Calculated properties

Q: What does DFT-PBE give for K3Sb (space group P63/m)?
A: The formation energy is -0.4 eV/atom.
As measured, K3Sb (phase not stated) has a formation enthalpy of -188.4 kJ/mol.

Q: What does DFT-r2SCAN give for Ta4GeB4C (space group R3m)?
A: The formation energy is -0.6 eV/atom.

Task: estimate the DFT-PBE result for BaTiTeO6 (space group P-31c) (no spin).
Answer: formation energy -2.2 eV/atom

Task: estimate the DFT-PBE result for Pt7Ga3 (space group Pmc21).
Answer: formation energy -0.5 eV/atom

Task: estimate the DFT-PBE result for Ti2MnCo3Sb3 (space group Imm2).
Answer: formation energy -0.4 eV/atom

Q: What does DFT-r2SCAN give for Rb5BiCrO3 (space group P21/m)?
A: The formation energy is -1.3 eV/atom.

Task: estimate the DFT-r2SCAN result for BaTi6S8 (space group P-6).
Answer: formation energy -1.7 eV/atom

Task: estimate the DFT-r2SCAN result for w-BAs.
Answer: formation energy -0.1 eV/atom

Q: What does DFT-r2SCAN give for Hf5Ga3 (space group P63/mcm)?
A: The formation energy is -0.5 eV/atom.
Experimentally, it has a formation enthalpy of -363.2 kJ/mol (298 K, direct synthesis calorimetry).

Q: What does DFT-r2SCAN give for LiCd13Ti6Cl38 (space group R-3)?
A: The formation energy is -1.5 eV/atom.

Task: estimate the rev-vdW-DF2 result for BaSbO2Cl (space group Cmcm).
Answer: formation energy -2.3 eV/atom

Task: estimate the DFT-r2SCAN result for SrZn2As2 (space group P63/mmc).
Answer: formation energy -0.6 eV/atom

Q: What does DFT-r2SCAN give for U8P3S4 (space group R-3m)?
A: The formation energy is -1.4 eV/atom.

Task: estimate the DFT-r2SCAN result for SrAlGe (space group P-6m2).
Answer: formation energy -0.6 eV/atom

Task: estimate the PBE+U result for Cr2VF6 (space group C2).
Answer: formation energy -2.9 eV/atom

Q: What does r²SCAN+rVV10 give for KZnAs (space group I41md)?
A: The formation energy is -0.4 eV/atom.